DFT results

Crystal  Symmetry  System  Theory  Remark  Result  experimental value
CaAuGa6  P4/mmm  -  HISS  -  density of states within about 0.4 eV of the Fermi energy 0.232 states/eV per atom  -
Zr2C  -  slab cut parallel to the (001) plane, ~9 Å thick, outermost Zr replaced by Ti  HSE06 hybrid DFT  -  theoretical VBM–CBM gap 0.0 eV  -
KAg3Te2  C2/m  (110) surface, 8.6 Å film  HSE06 hybrid DFT  -  theoretical minimum direct band gap 1.598 eV  -
HfPd2In  P4/mmm  Ag substituting for In, under +1.6% of biaxial strain in the (001) plane (on the ordered crystal's own axes), 25% Ag  DFT (PBEsol)  -  density of states within about 0.4 eV of the Fermi energy 0.587 states/eV per atom  -
Ta4NbW11  P-4m2  -  DFT (PBEsol)  -  ΔHf -0.1 eV atom⁻¹  -
HgTl  No. 221  -  PET-OMat-S (machine-learned potential)  -  volume per atom 29 Å3/atom  volume 25.64 Å³/atom (diffraction)
MnBiVO5  P-1  Mo substituting for V, 1 in 4  optB86b-vdW+U  -  net spin magnetisation per cell 0.999 μ_B; highest spin moment of any atom 4.616 μ_B  -
Fe5Co2Ni  No. 139  neutral Co antisite on the Fe site (next to 8 Fe), supercell of 32 atoms  DFT (PBEsol)  -  density of states within about 0.4 eV of the Fermi energy 0.922 states/eV per atom; degree of spin polarisation around EF -58.17 %; net spin magnetisation per cell 68.63 μ_B; highest spin moment of any atom 2.724 μ_B  -
MgZn7SSe7  No. 8  Cu substituting for Zn (site 5 of 5), 14.3% Cu doping  r2SCAN meta-GGA  -  length of lattice vector a 11.23 Å; lattice constant b 7.983 Å; c-axis lattice parameter 9.763 Å; average bond length at the dopant site (4 nearest neighbors) 2.385 Å; change in cell volume per atom -1.346 %  -
LaTaO4  No. 88  (101) facet, d_slab = 9.7 Å  r2SCAN meta-GGA  -  surface energy γ 1.0 J m⁻²  -
CuAsF5  C2/c  sheet, 1 layer  r2SCAN+D3(BJ)  not the ground state  ΔHf -2.0 eV atom⁻¹  -
Mn2Ge  -  slab cut parallel to the (10-10) plane, with a thickness of about 14 Å  BEEF-vdW  -  workfunction 4.5 eV  -